Calculated properties

MACE-MPA-0 (machine-learned potential) predicts that ordered Mg0.5Cd0.25Zn0.25Se (No. 8) has a polycrystalline shear modulus in the Voigt-Reuss-Hill approximation of 17.45 GPa and a Hill Young's modulus E_H of 46.43 GPa.
GFN1-xTB (tight binding) predicts that PbRu3O8 (No. 65) has a polycrystalline shear modulus in the Voigt-Reuss-Hill approximation of 36.86 GPa and a Hill Young's modulus E_H of 96.50 GPa.
PBE gives ordered Si0.5Ge0.5 (No. 156) a polycrystalline shear modulus in the Voigt-Reuss-Hill approximation of 54.93 GPa, a Hill Young's modulus E_H of 132.4 GPa, a stiffness matrix element C11 of 155.3 GPa, a stiffness matrix element C12 of 41.36 GPa and a stiffness matrix element C13 of 27.45 GPa.
MACE-MPA-0 (machine-learned potential) predicts that BaSr2Ru3O9 (No. 123) has a polycrystalline shear modulus in the Voigt-Reuss-Hill approximation of 58.67 GPa, a Hill Young's modulus E_H of 157.5 GPa, a stiffness matrix element C11 of 229.9 GPa, a stiffness matrix element C12 of 135.9 GPa, a stiffness matrix element C13 of 133.6 GPa and a stiffness matrix element C33 of 234.0 GPa.
Stillinger-Weber (force field) predicts that Hg3S2Se (No. 156) has a polycrystalline shear modulus in the Voigt-Reuss-Hill approximation of 22.19 GPa, a Hill Young's modulus E_H of 59.52 GPa, a stiffness matrix element C11 of 95.06 GPa, a stiffness matrix element C12 of 48.01 GPa, a stiffness matrix element C13 of 44.28 GPa and a stiffness matrix element C33 of 97.93 GPa.
EAM (force field) predicts that NiAl5 (No. 12) has a polycrystalline shear modulus in the Voigt-Reuss-Hill approximation of 36.84 GPa, a Hill Young's modulus E_H of 98.21 GPa, a Poisson's ratio ν_H in the Hill approximation of 0.333, a longitudinal sound speed in the polycrystalline material of 6.328 km s⁻¹, a v_t (polycrystal) of 3.167 km s⁻¹ and an elastic-constant Debye temperature T_D of 432.9 K.
MACE-MPA-0 (machine-learned potential) gives MgBi2HfO6 (R3) a polycrystalline shear modulus in the Voigt-Reuss-Hill approximation of 42.84 GPa, a Hill Young's modulus E_H of 111.8 GPa, a stiffness matrix element C11 of 185.2 GPa, a stiffness matrix element C12 of 95.22 GPa, a stiffness matrix element C13 of 42.77 GPa and a stiffness matrix element C33 of 148.5 GPa.
EAM (force field) predicts that CoPtPdAg (No. 47) has a polycrystalline shear modulus in the Voigt-Reuss-Hill approximation of 66.23 GPa, a Hill Young's modulus E_H of 179.5 GPa, a Poisson's ratio ν_H in the Hill approximation of 0.355, a longitudinal sound speed in the polycrystalline material of 4.638 km s⁻¹, a v_t (polycrystal) of 2.200 km s⁻¹ and an elastic-constant Debye temperature T_D of 304.2 K.
MACE-MPA-0 (machine-learned potential) gives LaPb3 (No. 221) (on the lattice of LaSn3) a polycrystalline shear modulus in the Voigt-Reuss-Hill approximation of 32.38 GPa, a Hill Young's modulus E_H of 86.89 GPa, a stiffness matrix element C11 of 117.0 GPa, a stiffness matrix element C12 of 78.73 GPa, a stiffness matrix element C44 of 46.01 GPa and a Poisson's ratio ν_H in the Hill approximation of 0.342.
PET-MAD-S 1.6 (machine-learned potential) predicts that Cd2PbP2 (P-4m2) has a polycrystalline shear modulus in the Voigt-Reuss-Hill approximation of 14.00 GPa, a Hill Young's modulus E_H of 38.99 GPa, a stiffness matrix element C11 of 96.85 GPa, a stiffness matrix element C12 of 39.23 GPa, a stiffness matrix element C13 of 42.23 GPa and a stiffness matrix element C33 of 105.8 GPa.
PET-OMat-S (machine-learned potential) gives TaVAsP (No. 44) a polycrystalline shear modulus in the Voigt-Reuss-Hill approximation of 92.39 GPa, a Hill Young's modulus E_H of 233.0 GPa, a Poisson's ratio ν_H in the Hill approximation of 0.261, a longitudinal sound speed in the polycrystalline material of 5.648 km s⁻¹, a v_t (polycrystal) of 3.213 km s⁻¹ and an elastic-constant Debye temperature T_D of 424.9 K.
PET-MAD-S 1.6+D3(BJ) (machine-learned potential) gives ordered Ta0.5Nb0.5P (No. 5) a polycrystalline shear modulus in the Voigt-Reuss-Hill approximation of 102.6 GPa, a Hill Young's modulus E_H of 256.6 GPa, a Poisson's ratio ν_H in the Hill approximation of 0.251, a longitudinal sound speed in the polycrystalline material of 5.870 km s⁻¹, a v_t (polycrystal) of 3.385 km s⁻¹ and an elastic-constant Debye temperature T_D of 448.1 K.
r2SCAN gives Sr3In3Si2TaO14 (No. 150) (remark: doubtful: the cell is unstable against strain in DFT) a polycrystalline shear modulus in the Voigt-Reuss-Hill approximation of 16.55 GPa, a Hill Young's modulus E_H of 46.96 GPa, a stiffness matrix element C11 of 122.3 GPa, a stiffness matrix element C12 of 88.31 GPa, a stiffness matrix element C13 of 65.11 GPa and a stiffness matrix element C33 of 189.8 GPa.
PET-MAD-S 1.6 (machine-learned potential) gives LiCuAl2 (No. 164) a polycrystalline shear modulus in the Voigt-Reuss-Hill approximation of 30.26 GPa, a Hill Young's modulus E_H of 71.25 GPa, a stiffness matrix element C11 of 142.6 GPa, a stiffness matrix element C12 of -3.36 GPa, a stiffness matrix element C13 of -1.31 GPa and a stiffness matrix element C33 of 73.33 GPa.
MACE-MPA-0 (machine-learned potential) predicts that SnSiO4 (P2) has a polycrystalline shear modulus in the Voigt-Reuss-Hill approximation of 19.11 GPa and a Hill Young's modulus E_H of 48.44 GPa.
Stillinger-Weber (force field) predicts that zinc-blende ZnSe has a polycrystalline shear modulus in the Voigt-Reuss-Hill approximation of 26.92 GPa, a Hill Young's modulus E_H of 70.62 GPa, a stiffness matrix element C11 of 92.64 GPa, a stiffness matrix element C12 of 47.44 GPa and a stiffness matrix element C44 of 30.26 GPa. In experiments on ZnSe (F-43m), the shear modulus is 29.1 GPa, the Young's modulus is 70.3 GPa, the C11 is 80 GPa (300 K), the C12 is 48.8 GPa (cubic, 293 K) and the C44 is 39.2 GPa (zinc blende).
SevenNet-l3i5 (machine-learned potential) gives TiFePd3Ni3 (P-4m2) a polycrystalline shear modulus in the Voigt-Reuss-Hill approximation of 60.42 GPa, a Hill Young's modulus E_H of 163.0 GPa, a stiffness matrix element C11 of 231.6 GPa, a stiffness matrix element C12 of 152.1 GPa, a stiffness matrix element C13 of 151.3 GPa and a stiffness matrix element C33 of 250.0 GPa.
PET-OMat-S (machine-learned potential) predicts that MgTe (No. 216) has a polycrystalline shear modulus in the Voigt-Reuss-Hill approximation of 8.61 GPa, a Hill Young's modulus E_H of 23.57 GPa and a ΔE relative to the WZ phase of 1.79 meV per atom.
PET-OMat-S (machine-learned potential) predicts that La2FeAlO6 (P4/mmm) has a polycrystalline shear modulus in the Voigt-Reuss-Hill approximation of 108.9 GPa, a Hill Young's modulus E_H of 254.4 GPa, a stiffness matrix element C11 of 253.9 GPa, a stiffness matrix element C12 of 65.22 GPa, a stiffness matrix element C13 of 60.65 GPa and a stiffness matrix element C33 of 270.5 GPa.
PBE gives rock-salt NaCl (Fm-3m) a polycrystalline shear modulus in the Voigt-Reuss-Hill approximation of 14.28 GPa, a Hill Young's modulus E_H of 35.69 GPa, a stiffness matrix element C11 of 47.90 GPa, a stiffness matrix element C12 of 11.74 GPa and a stiffness matrix element C44 of 12.18 GPa. In the lab, it shows a shear modulus of 14.69 GPa (rock salt, 295 K, Hill average of measured single-crystal constants, ultrasonic pulse), a Young's modulus of 40 GPa (polycrystal, hot forged), a C11 of 48.7 GPa (halite, single crystal), a C12 of 12.7 GPa (single crystal, 298 K, adiabatic) and a C44 of 12.7 GPa (NaCl structure, 298 K, adiabatic).
PET-MAD-S 1.6 (machine-learned potential) gives In2B3N5 (No. 5) a polycrystalline shear modulus in the Voigt-Reuss-Hill approximation of 103.3 GPa, a Hill Young's modulus E_H of 265.6 GPa, a Poisson's ratio ν_H in the Hill approximation of 0.285, a longitudinal sound speed in the polycrystalline material of 7.604 km s⁻¹, a v_t (polycrystal) of 4.166 km s⁻¹ and an elastic-constant Debye temperature T_D of 658.4 K.
SevenNet-0+D3(BJ) (machine-learned potential) predicts that KLiTa2O6 (Pmm2) has a polycrystalline shear modulus in the Voigt-Reuss-Hill approximation of 82.05 GPa, a Hill Young's modulus E_H of 211.1 GPa, a Poisson's ratio ν_H in the Hill approximation of 0.286, a longitudinal sound speed in the polycrystalline material of 6.451 km s⁻¹, a v_t (polycrystal) of 3.531 km s⁻¹ and an elastic-constant Debye temperature T_D of 502.2 K.
revPBE predicts that rock-salt InN (No. 225) has a polycrystalline shear modulus in the Voigt-Reuss-Hill approximation of 90.56 GPa, a Hill Young's modulus E_H of 226.1 GPa, a stiffness matrix element C11 of 234.1 GPa, a stiffness matrix element C12 of 107.6 GPa, a stiffness matrix element C44 of 115.2 GPa and a Poisson's ratio ν_H in the Hill approximation of 0.248.
SevenNet-l3i5 (machine-learned potential) gives BaS2 (No. 15) a polycrystalline shear modulus in the Voigt-Reuss-Hill approximation of 12.09 GPa, a Hill Young's modulus E_H of 31.53 GPa, a Poisson's ratio ν_H in the Hill approximation of 0.303, a longitudinal sound speed in the polycrystalline material of 3.420 km s⁻¹, a v_t (polycrystal) of 1.817 km s⁻¹ and an elastic-constant Debye temperature T_D of 193.6 K.